First-principles data

formula; symmetry; case; functional; remark; result; experiment
cadmium tin nitride; P3m1, trigonal; -; GGA-PBE; -; volume 16.4 Å³/atom; -
MgFeO3; R-3, rhombohedral; +1% uniaxial strain parallel to [0001]; PET-OMat-S (machine-learned potential); -; "energy relative to the unstrained cell 0.591 meV/atom; uniaxial stress, positive in tension 1.791 GPa"; -
Ga2AlBAs4; Pm; +0.75% uniaxial strain along [100]; GGA-PBE; -; "longest distance from Al to its first shell of neighbours 2.474 Å; mean transverse strain -0.222 %"; -
Br2Cl3F3; Cm; -; PET-MAD-S 1.6+D3(BJ) (machine-learned potential); -; formation energy -0.55 eV/atom; -
W3MoS7Se; P3m1, trigonal; +2% biaxial (0001) strain at constant perpendicular cell length; MACE-MPA-0+D3(BJ) (machine-learned potential); -; "energy relative to the unstrained cell 13.39 meV/atom; mean in-plane stress, positive in tension 5.620 GPa"; -
Na5LiS6; Amm2; +2.4% biaxial strain in the (010) plane; GGA-PBEsol; -; volume 21.7 Å³/atom; -
Ga2Al2SbAs3; R3m, rhombohedral; biaxially strained by +4.5% in the (11-20) plane; GGA-PBEsol; -; volume 25.9 Å³/atom; -
BTO; P4mm, tetragonal; at the lattice parameters of PbTiO3; GGA-PBE; doubtful; birefringence (extraordinary less ordinary index) -0.217; unstrained BaTiO3 (P4mm): size of the birefringence 0.07 (single crystal)
aluminum nitride; -; +1% uniaxial strain parallel to [0001]; GGA-PBE; -; volume 10.7 Å³/atom; unstrained AlN (P63mc): volume 10.43 Å³/atom (diffraction)
TaB; Fm-3m; -; GGA-PBE; -; "density 13.08 g/cm³; mean distance to the nearest neighbour 2.301 Å; lattice constant a 4.601 Å; mean distance from the B site to its 6 nearest neighbours 2.301 Å"; TaB (Cmcm): density 14.204 g/cm³ (X-ray density)
Pb2HfZrO6; I4/m, tetragonal; -; GGA-PBEsol; -; "density 9.386 g/cm³; mean distance to the nearest neighbour 2.184 Å; lattice constant a 5.759 Å; lattice constant c 8.323 Å; mean distance from the Zr site to its 6 nearest neighbours 2.092 Å"; -
Si2CGe; Pmn21; +1.5% biaxial strain in the (001) plane; GGA-PBEsol; -; "density of states within about 0.2 eV of the Fermi level 0.124 states/eV per atom; energy relative to the unstrained cell 4.124 meV/atom; mean in-plane stress, positive in tension 3.042 GPa"; -
Zn2STe; P-4m2, tetragonal; biaxially strained by -1.5% in the (110) plane; rev-vdW-DF2; -; "hole mass (harmonic mean over directions) 0.205 m_e; energy relative to the unstrained cell 2.894 meV/atom; mean in-plane stress, positive in tension -1.080 GPa"; -
Na4TiSiF12; R-3m, rhombohedral; -; DFT-LDA; doubtful; electron effective mass 7.15 m_e; -
Cr6Fe11C5; C2/m, monoclinic; -; GGA-PBE; -; magnetic moment 0.10 μB/atom; -
orthorhombic magnesium germanium nitride; Pna2_1, orthorhombic; -; GGA-PBEsol; -; electron effective mass 0.24 m_e; -
Mn3Ni2O7; Cmcm, orthorhombic; -; PBE+U; -; magnetic moment 1.31 μB/atom; -
NaAgCl2; P4/mmm; +1.6% biaxial strain in the (110) plane; SevenNet-l3i5 (machine-learned potential); -; volume 22.8 Å³/atom; -
VMnP; P4/nmm; -; GGA-PBE; -; "density of states within about 0.2 eV of the Fermi level 0.771 states/eV per atom; spin polarisation near the Fermi level -28.82 %; largest spin moment on one atom 1.484 μB"; -
GdNiP; P6_3/mmc, hexagonal; -; PBE+U; -; formation energy -1.19 eV/atom; -
FeCo2Ni; P4/mmm, tetragonal; -; EAM (force field); -; "shear modulus (Hill average) 57.16 GPa; Young's modulus (Hill average) 153.4 GPa; elastic constant C11 192.1 GPa; elastic constant C12 144.9 GPa; elastic constant C13 146.8 GPa; elastic constant C33 190.2 GPa"; -
tetragonal hafnia; -; biaxially strained by -1.5% in the (110) plane; GGA-PBE; -; "lattice constant a 3.572 Å; lattice constant c 5.154 Å; density 10.63 g/cm³; mean distance to the nearest neighbour 2.063 Å; shortest distance from O to its first shell of neighbours 2.063 Å; longest distance from O to its first shell of neighbours 2.063 Å"; unstrained HfO2 (tetragonal, P42/nmc): density 10.01 g/cm³ (high-temperature phase)
Hf2TiNiSi4; Pm; +1.8% shear strain between [100] and [010]; r²SCAN; -; "density of states within about 0.2 eV of the Fermi level 0.518 states/eV per atom; energy relative to the unstrained cell 1.391 meV/atom; shear stress 1.576 GPa"; -
Pb2TiNbO6; P4/mmm, tetragonal; biaxially strained by -1.5% in the (001) plane; GGA-PBE; -; "density of states within about 0.2 eV of the Fermi level 0.246 states/eV per atom; energy relative to the unstrained cell 6.709 meV/atom; mean in-plane stress, positive in tension -5.370 GPa"; -
AlB4N5; R3m, rhombohedral; -; GFN1-xTB (tight binding); -; electron effective mass 2.52 m_e; -
PbHgSeTe; P4/mmm; at 6 GPa; GGA-PBEsol; -; "density of states within about 0.2 eV of the Fermi level 0.243 states/eV per atom; mean Fermi velocity 7.747 10⁵ m/s"; -
tin monoxide; Cmc2_1, orthorhombic; -; rev-vdW-DF2; -; longest distance from O to its first shell of neighbours 2.428 Å; -
Sr2NbPbO6; P4/mmm; -; DFT-LDA; -; density of states within about 0.2 eV of the Fermi level 0.087 states/eV per atom; -
NaSr3BiO6; R-3c, rhombohedral; +2.4% uniaxial strain parallel to [1-100]; GGA-PBE; -; electron effective mass 0.44 m_e; -
WS3; P4/ncc; -; revTPSS; -; formation energy -0.21 eV/atom; -
HfTaGe2Si2; C2, monoclinic; at the lattice parameters of TiTaGe2Si2; rSCAN; -; density of states within about 0.2 eV of the Fermi level 0.217 states/eV per atom; -
PbSnO2S; P4/mmm, tetragonal; -; SevenNet-0 (machine-learned potential); without LO-TO splitting; highest zone-center phonon 541 cm-1; -